First-principles data

We ran r²SCAN on Ni3CdO4 in Pm-3n and found that its mean atomic volume is 10.0 Å³/atom. When Cs2SbBrCl6 in Fm-3m is calculated with r²SCAN+rVV10, the mean atomic volume is 33.7 Å³/atom. We ran r²SCAN on CrAlCe2O6 in Fm-3m and found that its mean atomic volume is 11.1 Å³/atom. When Co2SrGe2 in I4/mmm is calculated with r²SCAN, the mean atomic volume is 17.9 Å³/atom. We ran r²SCAN+U on K2FeSiO4 in I-4 and found that its mean atomic volume is 15.1 Å³/atom. When MnCuTlS2 in Cc is calculated with r²SCAN, the mean atomic volume is 21.9 Å³/atom. When WMgO4 in P6_3mc is calculated with HSE, the mean atomic volume is 26.0 Å³/atom. When WMgO4 (P2/c) is measured, the volume is 10.98 Å³/atom (diffraction). When SrCrB2O6 in R-3 is calculated with r²SCAN+rVV10, the mean atomic volume is 10.8 Å³/atom. When lucabindiite (KAs4O6Cl) is calculated with r²SCAN+rVV10, the mean atomic volume is 17.3 Å³/atom. Measurements on it find a volume of 17.68 Å³/atom (diffraction). When Si3N4 in Pbam is calculated with r²SCAN, the mean atomic volume is 11.0 Å³/atom. When Si3N4 (P63/m) is measured, the volume is 10.39 Å³/atom (150 K, diffraction). When AlFeMn6Si2 in I4/m is calculated with r²SCAN, the mean atomic volume is 12.2 Å³/atom. When Cu5LuS4 in P2_1/m is calculated with GGA-PBE, the mean atomic volume is 17.3 Å³/atom. When ordered Cs1.5Li1.5As in R-3m is calculated with r²SCAN+rVV10, the mean atomic volume is 33.3 Å³/atom. When Ti2Hf3Lu in P-62m is calculated with r²SCAN, the mean atomic volume is 21.5 Å³/atom. When KMnF3 in I4/mcm is calculated with r²SCAN+U, the mean atomic volume is 14.6 Å³/atom. When KMnF3 (Pm-3m) is measured, the volume is 14.68 Å³/atom (240 K, diffraction). When Mn4GeAs3 in Pmm2 is calculated with r²SCAN, the mean atomic volume is 17.1 Å³/atom. When ordered Sr0.5Ca0.5S in P6_3mc is calculated with r²SCAN+rVV10, the mean atomic volume is 25.1 Å³/atom. We ran r²SCAN+U on RbMo2F7 in I4/mmm and found that its mean atomic volume is 13.9 Å³/atom. When Ca2CN2Te in P2/m is calculated with r²SCAN+rVV10, the mean atomic volume is 19.9 Å³/atom. When Ni2KF6 in Fm-3m is calculated with r²SCAN+U, the mean atomic volume is 12.9 Å³/atom. We ran r²SCAN+U on RhFeSrNaO6 in R3 and found that its mean atomic volume is 11.5 Å³/atom. We ran r²SCAN+rVV10 on RaP2F12 in P-3m1 and found that its mean atomic volume is 13.8 Å³/atom. When VZrAs in Pnma is calculated with GGA-PBE, the mean atomic volume is 16.6 Å³/atom. When Eu2BrClF2 in P4mm is calculated with r²SCAN, the mean atomic volume is 20.5 Å³/atom. We ran r²SCAN+D4 on Ge2S3I2 in P-3 and found that its mean atomic volume is 33.6 Å³/atom. When Pd4BaSe6 in C2/m is calculated with r²SCAN, the mean atomic volume is 24.7 Å³/atom. When Na4NiO4 in Cmcm is calculated with r²SCAN, the mean atomic volume is 13.6 Å³/atom. We ran r²SCAN+U on CoSbF6 in R-3 and found that its mean atomic volume is 14.4 Å³/atom. When VPt3 in Pm-3m is calculated with r²SCAN, the mean atomic volume is 14.8 Å³/atom. Measurements on it find a volume of 14.49 Å³/atom (diffraction). When Pa4BiTe3 in Im-3m is calculated with GGA-PBEsol, the mean atomic volume is 25.2 Å³/atom. When TiSi in P4/mmm is calculated with r²SCAN, the mean atomic volume is 14.3 Å³/atom. We ran r²SCAN on CdSiN2 in I-42d and found that its mean atomic volume is 11.8 Å³/atom.